Calculated properties

* BaMgPt2In [I-4m2]: LDA atomic volume 22.2 Å³ per atom
* GaBP2 [R3m]: r²SCAN atomic volume 15.8 Å³ per atom
* BaAg2Si2 [I4/mmm]: r2SCAN+SOC atomic volume 21.8 Å³ per atom
* ZrTaSi [P4/nmm]: HSE atomic volume 18.1 Å³ per atom
* In2AlN2Sb [P3m1]: SCAN+rVV10 atomic volume 18.3 Å³ per atom
* Sc4HfRu [P4/mmm]: TM atomic volume 21.5 Å³ per atom
* Cu3AsS4 [I-42m]: GGA-PBEsol atomic volume 17.8 Å³ per atom; vs experiment: Cu3AsS4 (Pmn21): volume 18.46 Å³/atom (diffraction)
* NiPd5GeSi2 [Amm2]: HSE atomic volume 13.8 Å³ per atom